Task: estimate the PBEsol+D3(BJ) result for Cs6KRbBr4I4 [C2/m].
Answer: ΔH_f -2.11 eV per atom

Q: What does PBE+D3(BJ) give for a neutral S vacancy (V_S) (site 4 of 6) in monoclinic ordered Hg0.5Zn0.5S [Cm, monoclinic] (36-site supercell, all Δμ = 0 relative to the elemental phases) (remark: doubtful: it includes the strain energy of another functional's geometry)?
A: The ΔE_f is 1.85 eV.

Q: What does GGA-PBEsol give for rhombohedral CrTaC2 [R-3m, rhombohedral]?
A: The net spin moment is 0.40 μB/atom.

Q: What does HSE03 give for the (11-20) surface of trigonal GaAlNP [P3m1, trigonal] (3.5 Å thick film)?
A: The computed E_g^dir is 3.266 eV.

Task: estimate the GGA-PBE result for the neutral C self-interstitial (C_i) in monoclinic Hf4TiCN4 [Cm, monoclinic] (calculated in a cell of 30 atoms).
Answer: mean density of states in a window of roughly ±0.4 eV centred on E_F 0.281 states/eV per atom

Task: estimate the PET-OMat-S+D3(BJ) (machine-learned potential) result for monoclinic ordered GaTe0.5Se0.5 [Cm, monoclinic].
Answer: mean atomic volume 27.2 Å³ per atom

Task: estimate the optB88-vdW result for the (0 1 0) surface of monoclinic HfZr2N3 [C2/m, monoclinic] (4.8 Å thick film).
Answer: mean density of states in a window of roughly ±0.2 eV centred on E_F 0.627 states/eV per atom

Q: What does GGA-PBEsol give for the (1 0 0) surface of orthorhombic GaAlO3 [Pmn2_1, orthorhombic] (9.2 Å thick film) (remark: doubtful: the cells may differ in a second way, such as a distortion that only some of them made, so their differences needn't come from the stated change)?
A: The computed E_g^dir is 2.567 eV.
Experimentally, GaAlO3 (alloy, R-3c) has a band gap of 6.45 eV (film, XPS energy-loss onset).

Task: estimate the GGA-PBE result for the (11-20) surface of rhombohedral scandium aluminate (ScAlO3) [R-3, rhombohedral] (10.2 Å thick film).
Answer: VBM depth below vacuum 6.36 eV

Q: What does HSE06 hybrid DFT give for a neutral In vacancy (V_In) in rhombohedral ordered In0.5Al0.5P0.5Sb0.5 [R3m, rhombohedral] (calculated in a cell of 28 atoms) (remark: doubtful)?
A: The net spin magnetisation per cell is 3 Bohr magnetons.

Q: What does PET-MAD-S 1.6+D3(BJ) (machine-learned potential) give for rhombohedral ordered In0.5Ga0.5Se0.5Te0.5 [R3m, rhombohedral]?
A: The G_VRH is 15.81 GPa, the VRH-averaged elastic modulus E is 39.74 GPa, the stiffness matrix element C11 is 66.97 GPa, the stiffness matrix element C12 is 19.11 GPa, the stiffness matrix element C13 is 12.94 GPa and the stiffness matrix element C33 is 35.25 GPa.

Q: What does GGA-PBE give for a neutral S vacancy (V_S) (site 4 of 4) in orthorhombic ordered Mo0.25W0.75S2 [Imm2, orthorhombic] (calculated in a cell of 24 atoms)?
A: The computed maximum bandgap in the neighbourhood of the Fermi energy is 0.301 eV and the computed energy separation between the highest filled and lowest empty states is 0.301 eV.
In experiments on Mo0.25W0.75S2 (alloy, P63/mmc), the band gap is 2.27 eV (1 layer, 300 K, scanning tunnelling spectroscopy).

Q: What does GGA-PBEsol give for orthorhombic Ag2MgGeS4 [Ama2, orthorhombic]?
A: The mean atomic volume is 21.8 Å³ per atom.

Q: What does r2SCAN+rVV10 give for the (1 1 0) surface of tetragonal Ta2W [P4/mmm, tetragonal] (6.9 Å thick film)?
A: The mean density of states in a window of roughly ±0.2 eV centred on E_F is 1.156 states/eV per atom.

Task: estimate the PBE+D3(BJ) result for a 2D slab of tetragonal LuOBiS2 [P4/nmm, tetragonal] (2-layer-thick film).
Answer: electron affinity χ 4.30 eV

Q: What does GGA-PBE give for an O dopant on a N site (O_N) (next to 6 Hf) in rhombohedral ordered Hf0.6Zr0.4N [R-3m, rhombohedral] (doped with 20% oxygen)?
A: The unit-cell parameter a is 3.231 Å, the average nearest-neighbor distance at the 6-coordinate dopant site is 2.324 Å and the change in cell volume per atom is 0.344 %.

Task: estimate the PBE+D3(BJ) result for monoclinic MoSSe [Pm, monoclinic].
Answer: average interlayer spacing 6.207 Å

Q: What does GGA-PBE give for Zr2NbN3 [P-3m1]?
A: The mean density of states in a window of roughly ±0.4 eV centred on E_F is 0.372 states/eV per atom.

Q: What does rev-vdW-DF2 give for WPtPd [Imm2]?
A: The mean density of states in a window of roughly ±0.2 eV centred on E_F is 0.560 states/eV per atom and the average v_F is 5.163 10⁵ m/s.

Task: estimate the MACE-MPA-0 (machine-learned potential) result for a neutral Nb vacancy (V_Nb) (4-fold site) in tetragonal Nb3Ga2 [P4/mbm, tetragonal] (gallium-rich, 30 atoms/cell).
Answer: ΔE_f 2.21 eV

Q: What does PET-MAD-S 1.6 (machine-learned potential) give for TiNbSi4 [Amm2]?
A: The G_VRH is 94.18 GPa and the VRH-averaged elastic modulus E is 230.7 GPa.

Q: What does GGA-PBE give for the (1 0 0) surface of orthorhombic FeMoAs2 [Pmn2_1, orthorhombic] (5.0 Å thick film)?
A: The average nearest-neighbor distance is 2.313 Å, the height difference between the highest and lowest nuclei in the film is 4.444 Å and the separation of the closest pair of atoms is 2.250 Å.

Task: estimate the HSE06@PBE result for a 2D slab of rhombohedral BiSbI6 [R3, rhombohedral] (3-layer-thick film).
Answer: electron affinity χ 3.72 eV

Task: estimate the GGA-PBE result for a vanadium dopant on a Ta site in cubic ordered Ta0.25Nb0.75 [Fm-3m, cubic] (substitution level 1/8).
Answer: energy of substitution 0.22 eV